First-principles data

## ordered In0.5Ga0.5F3 in P-31c
r2SCAN results
remark: without LO-TO splitting
highest Γ-point phonon frequency: 622 1/cm

## spinel CoCr2O4 in Fd-3m
r2SCAN+U results
remark: without LO-TO splitting
highest Γ-point phonon frequency: 686 1/cm
measured: highest zone-centre phonon = 687.6 cm⁻¹ (single crystal, 300 K, Raman)

## Ba4B2ON4 in Cmce
r2SCAN results
remark: without LO-TO splitting
highest Γ-point phonon frequency: 1713 1/cm

## LaP2 in Cc
r2SCAN results
remark: without LO-TO splitting
highest Γ-point phonon frequency: 441 1/cm

## MgZn3(CO3)4 in R-3
r2SCAN results
remark: without LO-TO splitting
highest Γ-point phonon frequency: 1436 1/cm

## LaYCu2O2Se2 in P4mm
r2SCAN results
remark: without LO-TO splitting
highest Γ-point phonon frequency: 480 1/cm

## AgSH in Aem2
r2SCAN+rVV10 results
remark: without LO-TO splitting
highest Γ-point phonon frequency: 2542 1/cm

## ErMoO4Cl in C2/m
r2SCAN results
remark: without LO-TO splitting
highest Γ-point phonon frequency: 972 1/cm

## RbBSe3 in P2_1/c
r2SCAN+rVV10 results
remark: without LO-TO splitting
highest Γ-point phonon frequency: 666 1/cm

## Sr3Al3N5 in P-1
r2SCAN results
remark: without LO-TO splitting
highest Γ-point phonon frequency: 794 1/cm

## SrLaAl3O7 in Cmm2
r2SCAN results
remark: without LO-TO splitting
highest Γ-point phonon frequency: 937 1/cm

## Li6WN4 in P42/nmc
r2SCAN results
remark: without LO-TO splitting
highest Γ-point phonon frequency: 918 1/cm

## ZrTeO5 in C2/c
r2SCAN results
remark: without LO-TO splitting
highest Γ-point phonon frequency: 886 1/cm

## α-CaAlF5 in C2/c
r2SCAN results
remark: without LO-TO splitting
highest Γ-point phonon frequency: 698 1/cm

## LiRhS2 in P-3m1
r2SCAN results
remark: without LO-TO splitting
highest Γ-point phonon frequency: 324 1/cm

## Rb2NbCl6 in I4/mmm
r2SCAN+rVV10 results
remark: has imaginary modes; without LO-TO splitting
highest Γ-point phonon frequency: 343 1/cm

## RhSeF in C2/m
r2SCAN+rVV10 results
remark: without LO-TO splitting
highest Γ-point phonon frequency: 330 1/cm

## BaVF7 in P21/m
r2SCAN results
remark: without LO-TO splitting
highest Γ-point phonon frequency: 659 1/cm

## KHoP4O12 in C2/c
r2SCAN results
remark: without LO-TO splitting
highest Γ-point phonon frequency: 1359 1/cm

## FeSn2 in I4/mcm
r2SCAN results
remark: without LO-TO splitting
highest Γ-point phonon frequency: 198 1/cm

## MgHgSn2P4 in I-4
r2SCAN+rVV10 results
remark: without LO-TO splitting
highest Γ-point phonon frequency: 371 1/cm

## Cu3Ga2(SeO3)6 in P2_1/c
r2SCAN results
remark: without LO-TO splitting
highest Γ-point phonon frequency: 844 1/cm

## BiN2F5 in Immm
r2SCAN+rVV10 results
remark: without LO-TO splitting
highest Γ-point phonon frequency: 2414 1/cm

## Ba5Ho8Zn4O21 in I4/m
r2SCAN results
remark: without LO-TO splitting
highest Γ-point phonon frequency: 605 1/cm

## BaSiO3 in R-3m
r2SCAN results
remark: without LO-TO splitting
highest Γ-point phonon frequency: 802 1/cm

## RbCaSb in P4/nmm
r2SCAN+rVV10 results
remark: without LO-TO splitting
highest Γ-point phonon frequency: 204 1/cm

## BaZn3Sn4O12 in Im-3
r2SCAN results
remark: without LO-TO splitting
highest Γ-point phonon frequency: 674 1/cm

## CaAl4Te7 in Pmn2_1
r2SCAN+rVV10 results
remark: without LO-TO splitting
highest Γ-point phonon frequency: 364 1/cm

## CsSCN in Pnma
r2SCAN+rVV10 results
remark: without LO-TO splitting
highest Γ-point phonon frequency: 2094 1/cm

## MgNb2S4 in Pnnm
r2SCAN results
remark: without LO-TO splitting
highest Γ-point phonon frequency: 434 1/cm

## benitoite-type KCaP3O9
r2SCAN results
remark: without LO-TO splitting
highest Γ-point phonon frequency: 1336 1/cm

## Mg2Ni3O8 in C2/m
r2SCAN+U results
remark: without LO-TO splitting
highest Γ-point phonon frequency: 698 1/cm